Q: What does vdW-DF-cx give for tetragonal lanthanum tetraboride (LaB4) (P4/mbm)?
A: The E_form is -0.61 eV/atom.

Q: What does HSE06+D3 give for tetragonal copper metaborate (CuB2O4) (I-42d)?
A: The high-frequency dielectric constant is 3.14.

Q: What does HSE06+D3 give for antifluorite magnesium silicide?
A: The bulk elastic modulus is 64 GPa.
Measurements on it find a bulk modulus of 55 GPa.

Q: What does AM05 give for Cu2MgSiS4 (Pmn21)?
A: The atomic volume is 18.4 Å³/atom.
Measurements on it find a volume of 18.83 Å³/atom (293 K, diffraction).

Q: What does r²SCAN give for Sr2PbO4-type cadmium stannate?
A: The atomic volume is 12.7 Å³/atom.
In the lab, it shows a volume of 12.51 Å³/atom (diffraction).

Q: What does rVV10 give for SrGeO3 (Pm-3m)?
A: The bulk elastic modulus is 153 GPa.
Measurements on it find a bulk modulus of 194 GPa (powder X-ray diffraction in a diamond anvil cell).

Task: estimate the r²SCAN result for inverse spinel magnesium indium sulfide (Imma) (remark: in the model cell's axes, which needn't be the real crystal's).
Answer: C11 130 GPa, C12 37.6 GPa, C13 60.2 GPa, C33 88.0 GPa, C44 42.4 GPa and C66 16.4 GPa

Task: estimate the PBE+D3 result for C15 HfZn2 (Fd-3m).
Answer: magnetization M 0.25 μB per atom

Task: estimate the HSE result for tetragonal InNaTe2 (I4/mcm).
Answer: atomic volume 31.6 Å³/atom
In experiments on it, the volume is 31.53 Å³/atom (diffraction).

Task: estimate the HSE result for cubic titanium tetrabromide.
Answer: E_form -1.36 eV/atom
Experiment gives it a formation enthalpy of -155 kcal/mol, or -1.34 eV/atom (298 K).

Q: What does optB86b-vdW give for rock-salt PbTe (Fm-3m)?
A: The νTO(Γ) is 40.7 cm⁻¹.
In experiments on it, the zone-centre TO phonon is 1 THz (low wavevector limit, neutron diffraction).

Task: estimate the optB88-vdW result for dimorphite (tetraarsenic trisulfide) (Pnma).
Answer: E_form -0.12 eV/atom

Task: estimate the revPBE result for orthorhombic LFP (LiFePO4) (Pnma).
Answer: high-frequency dielectric constant 3.60

Q: What does rVV10 give for tetragonal tetraberyllium boride (Be4B) (P4/nmm)?
A: The lattice parameter along the a axis is 3.341 angstrom and the c lattice constant is 6.979 angstrom.
Measurements on Be4B (P4/nmm) find a = 3.369, c = 7.05 Å (diffraction).

Q: What does B3LYP give for Sr2ZnSn2OS6 (P-421m)?
A: The E_form is -1.39 eV/atom.

Q: What does optB88-vdW give for Ti2InC (P63/mmc) (remark: without LO-TO splitting)?
A: The highest phonon wavenumber at q = 0 (without LO–TO splitting) is 622 cm⁻¹.

Q: What does r2SCAN+rVV10 give for monoclinic Ag7P3PbS12 (P21/c)?
A: The lattice parameter along the a axis is 10.776 angstrom, the b lattice parameter is 9.770 angstrom, the c lattice constant is 21.185 angstrom and the β is 118.89 degrees.

Task: estimate the HSE result for orthorhombic terbium orthoferrite (TbFeO3) (Pnma).
Answer: static dielectric constant ε0 25.6
As measured, it has a static permittivity of 20.5 (orthorhombic perovskite, single crystal, along a, 300 K, infrared reflectivity fit).

Q: What does HSEsol give for C15 TaV2 (Fd-3m)?
A: The magnetization M is 0.16 μB per atom.

Q: What does r²SCAN give for cubic barium zirconate?
A: The atomic volume is 14.9 Å³/atom.
In experiments on BaZrO3 (Pm-3m), the volume is 14.73 Å³/atom (diffraction).

Q: What does optB86b-vdW give for hexagonal Mn5Si3 (P63/mcm)?
A: The atomic volume is 11.3 Å³/atom.
As measured, it has a volume of 12.44 Å³/atom (diffraction).

Task: estimate the vdW-DF2 result for monoclinic CuMnO2.
Answer: μ_spin(Mn) 3.15 μB
When it is measured, the ordered moment is 3.03 μB (for Mn, roughly, at 4 K, by neutron diffraction, on a powder).

Task: estimate the BLYP result for alpha-samarium.
Answer: lattice parameter along the a axis 3.709 angstrom and c lattice constant 26.723 angstrom
Experimentally, it has a = 3.629, c = 26.207 Å (rhombohedral, ABABCBCAC stacking, 298 K, hexagonal axes).

Q: What does B3LYP give for tetragonal zinc arsenide (Zn3As2) (P42/nmc)?
A: The lattice parameter along the a axis is 8.552 angstrom and the c lattice constant is 12.114 angstrom.
Experiment gives Zn3As2 (P42/nmc) a = 8.34, c = 11.78 Å (D5_9 type).